Pb4FeRuTa2O12 [I4/mmm]; MACE-MPA-0 (machine-learned potential); volume 13.3 Å³ per atom
Ge1 O2 Zn1 [P4/nmm, #129]; GGA-PBE; formation energy -1.03 eV per atom
rock salt cesium fluoride; GGA-PBEsol; volume 26.5 Å³ per atom; vs experiment: volume = 27.11 Å³/atom (diffraction)
Ga3AlO6 [R3], +3% biaxial strain in the (0001) plane, other dimensions held; GGA-PBE; mean distance to the nearest neighbour 1.972 Å; shortest distance from Ga to its first shell of neighbours 1.985 Å; longest distance from Ga to its first shell of neighbours 2.168 Å